- YMgScS4 (space group Imma, orthorhombic): DFT-r2SCAN V/N 23.1 A^3/atom
- AgNi2RuO6 (space group R3, rhombohedral): r2SCAN+U V/N 10.7 A^3/atom
- La4PtSn3 (space group Pmm2, orthorhombic): DFT-r2SCAN V/N 30.7 A^3/atom
- Hf4C2N (space group C2/m, monoclinic): DFT-r2SCAN V/N 13.9 A^3/atom
- K2RaAm2O7 (space group I4/mmm, tetragonal): DFT-r2SCAN V/N 17.2 A^3/atom
- CsTl3(SeO3)2 (space group P-3, trigonal): DFT-r2SCAN V/N 21.5 A^3/atom
- K2BiCu3F12 (space group R-3m, rhombohedral): DFT-r2SCAN V/N 14.2 A^3/atom
- La4ZrP5 (space group I4): r2SCAN+rVV10 V/N 25.5 A^3/atom
- PbAs2O4 (space group P21/c): DFT-r2SCAN V/N 17.4 A^3/atom [measured: volume = 16.76 Å³/atom (diffraction)]
- SmIr4B4 (space group P4_2/n, tetragonal): DFT-r2SCAN V/N 12.8 A^3/atom
- YMgB5O10 (space group P2_1/c, monoclinic): DFT-r2SCAN V/N 8.9 A^3/atom
- Sm3CuSnS7 (space group P6_3, hexagonal): DFT-r2SCAN V/N 22.2 A^3/atom
- CoRhPt2 (space group Cmmm, orthorhombic): DFT-r2SCAN V/N 14.0 A^3/atom
- CaPt3B (space group P-6m2): DFT-r2SCAN V/N 15.5 A^3/atom
- NaPb2LaBr8 (space group P2/m): r2SCAN+rVV10 V/N 35.1 A^3/atom
- Mg3Ni2Ga (space group Fd-3m, cubic): DFT-r2SCAN V/N 15.5 A^3/atom [measured: volume = 15.80 Å³/atom (293 K, diffraction)]
- K4InI5 (space group R-3m, rhombohedral): r2SCAN+rVV10 V/N 42.7 A^3/atom
- CaPdCd2 (space group Pnma, orthorhombic): DFT-r2SCAN V/N 22.3 A^3/atom
- Rb2K2PuO6 (space group C2/m, monoclinic): DFT-r2SCAN V/N 20.2 A^3/atom
- PrTbYb2S6 (space group P2_1/m, monoclinic): r2SCAN+rVV10 V/N 23.1 A^3/atom
- RbH2I3O9 (space group P1, triclinic): DFT-r2SCAN V/N 15.1 A^3/atom [measured: volume = 15.07 Å³/atom (293 K, diffraction)]
- MgNb2Ir2 (space group P4/mbm, tetragonal): DFT-r2SCAN V/N 17.3 A^3/atom
- C2H4CdCl2N4 (space group P2_1/c, monoclinic): r2SCAN+rVV10 V/N 12.2 A^3/atom [measured: volume = 12.61 Å³/atom (298 K, diffraction)]
- MoNi14Rh (space group Amm2, orthorhombic): DFT-r2SCAN V/N 11.1 A^3/atom